SrAg2SiS3Se in P1, no. 1 by MACE-MPA-0+D3(BJ) (machine-learned potential) → volume 21.6 Å³/atom
Sc2VAsO8 in Amm2, no. 38, +0.75% biaxial strain in the (001) plane by GGA-PBEsol → volume 13.0 Å³/atom
SrMgGa4 in P6/mmm, no. 191 by GGA-PBEsol → volume 20.9 Å³/atom
Ti3Au3Zn3Al2Ga in P-1, no. 2 by HSE06 → volume 15.7 Å³/atom
Li6UO6 (hexalithium uranate) in R-3m, no. 166, +3% biaxial strain in the (0001) plane by r²SCAN → volume 12.0 Å³/atom; vs lab value: unstrained Li6UO6 (R-3m): volume 11.35 Å³/atom (diffraction)
LiNbRuGe in F-43m by GGA-PBEsol → volume 13.8 Å³/atom
Cr3Ni in Pm-3n by MEAM (force field) → volume 12.1 Å³/atom
Pd10InHgSe2 in I4/mmm, no. 139, -2% biaxial strain in the (001) plane by r²SCAN → volume 16.4 Å³/atom
chalcopyrite AgAlSe2 in I-42d, +0.5% biaxial strain in the (001) plane by HSE06 → volume 24.8 Å³/atom; vs lab value: unstrained AgAlSe2 (I-42d): volume 23.83 Å³/atom (diffraction)
Cr3Cu in Cmmm, no. 65 by GGA-PBEsol → volume 11.2 Å³/atom
Mg2ScNi9 in R-3m, no. 166 by GGA-PBEsol → volume 12.5 Å³/atom
CaTiIrAl in F-43m by r²SCAN → volume 16.8 Å³/atom
Zr3Au2 in I4/mmm, no. 139 by HISS+SOC → volume 20.6 Å³/atom
Y4AuAsSe2 in P-1, no. 2 by r²SCAN → volume 24.6 Å³/atom
PbSO3 in P21/m by SevenNet-l3i5 (machine-learned potential) → volume 15.6 Å³/atom; vs lab value: volume 14.77 Å³/atom (diffraction)
UCoP2 in P4/nmm, no. 129 by PET-OMat-S (machine-learned potential) → volume 15.7 Å³/atom